Calculated properties

## LiBO2 in P21/c
PET-OMAD-S (machine-learned potential) results
V/N: 9.3 Å^3/atom
experimental value: volume = 9.26 Å³/atom (diffraction)

## orthorhombic Cl6 Mn1 Pb1 in Pmma, no. 51, keeping the PbTiCl6 lattice
DFT-LDA results
maximum spin magnetic moment on a single atom: 3.622 μB